Computed values

At the MACE-MPA-0+D3(BJ) (machine-learned potential) level, In3GaAl2N6 in P3m1, no. 156 (-2% uniaxial strain along [0001]) shows an energy relative to the unstrained cell of 3.728 meV/atom and a uniaxial stress, positive in tension of -4.369 GPa.
According to DFT-PBE, Cd2HfSiN4 in Pc has a mean electron mass of 0.37 electron masses.
According to SevenNet-0 (machine-learned potential), Pt2Ni2SiGe3 in Pm, no. 6 has a volume of 14.9 Å³ per atom.
Measurements on unstrained SrH2 (Pnma) find a volume of 14.93 Å³/atom (293 K, diffraction). According to WC, cotunnite-type SrH2 (-3.6% biaxial strain in the (001) plane) has a volume of 13.6 Å³ per atom.
At the DFT-PBE level, Li2Pt7Pd7 in Cm, no. 8 shows a theoretical band gap of 0.00 eV.
According to DFT (LDA), C3Si2 in R3m (-2% biaxial strain in the (11-20) plane) has an energy relative to the unstrained cell of 14.51 meV/atom and a mean in-plane stress, positive in tension of -12.73 GPa.
According to PBE0@PBE, a sheet of PbO (+2% uniaxial strain along a shortest lattice vector, other dimensions held) has an electron affinity of 1.64 eV.
According to DFT-PBE, CoNi3Si8 in Cmmm, no. 65 (+0.8% uniaxial strain along [010]) has a density of states within about 0.4 eV of the Fermi level of 0.198 states/eV per atom.
At the DFT-PBE level, NbWAl6 in P4/mmm, no. 123 (remark: doubtful: it includes the strain energy of another functional's geometry) shows an energy of formation of -0.26 eV per atom.
Measurements on Al (Fm-3m) find a shear modulus of 25.5 GPa (293 K, 99.99% purity) and a Young's modulus of 70 GPa (bulk). According to DFT-PBE, hexagonal close-packed Al has a density of states within about 0.2 eV of the Fermi level of 0.413 states/eV per atom, a mean Fermi velocity of 15.15 10⁵ m/s, a shear modulus (Hill average) of 20.06 GPa, a Young's modulus (Hill average) of 55.24 GPa, an elastic constant C11 of 113.5 GPa and an elastic constant C12 of 59.00 GPa.
In the lab, SnS2 (hexagonal, P-3m1) shows a band gap of 2.3 eV. At the DFT-r2SCAN level, SnS2 in P42/mnm shows a theoretical band gap of 0.00 eV.
At the DFT-PBEsol level, TlBiS2 in P63/mmc, no. 194 shows an energy of formation of -0.43 eV per atom.
According to DFT-PBEsol, Nb4CrC2N3 in P-6m2, no. 187 has a density of 7.911 g/cm³, a mean distance to the nearest neighbour of 2.166 Å, a lattice constant a of 2.915 Å, a lattice constant c of 13.97 Å and a mean distance from the Cr site to its 6 nearest neighbours of 2.077 Å.
At the DFT-PBEsol level, Sc5Al3N8 in R-3m (-1.5% uniaxial strain along [1-100]) shows a volume of 10.0 Å³ per atom.
At the DFT-PBEsol level, Ti2Ta2NbNi5 in P4/mmm, no. 123 shows a density of 10.42 g/cm³, a mean distance to the nearest neighbour of 2.622 Å, a lattice constant a of 2.735 Å, a lattice constant c of 17.98 Å and a mean distance from the Ni site to its first shell of neighbours of 2.759 Å.
At the DFT-PBEsol level, ScGaO3 in R3c, no. 161 (on the lattice of InGaO3) shows an elastic constant C33 of 222.0 GPa and an elastic constant C44 of 62.48 GPa.